First-principles data

Na2MgSiS4 (space group I-42m) by r²SCAN+rVV10 => net moment 0.0 μB per atom
MgPt (space group Pm-3m) by r²SCAN => energy of formation -0.9 eV per atom [experiment: MgPt (P213): formation enthalpy -157 kJ/mol (give or take 0.022, at 298 K, by solution calorimetry)]
Tb5NiBi2(100) (space group Pnma) by r²SCAN => surface energy 1.0 J/m²
AgInSiS4 (space group I-4) by r²SCAN => density 3.72 g/cm³, energy above competing phases 2 meV/atom, cohesive energy 3.77 eV/atom
Ru2TaO6(010) (space group Cmmm), slab: large by r²SCAN => adsorption energy of H by r2SCAN 0.14 eV
Ni37Os2O40 (space group P1) by r²SCAN+U => bulk modulus 207 GPa
La6TcO12(21-31) (space group R-3) by r²SCAN => ionization potential 4.2 eV
Pb2Pa2O7 (space group Fd-3m) by r²SCAN+rVV10 => bulk modulus 118 GPa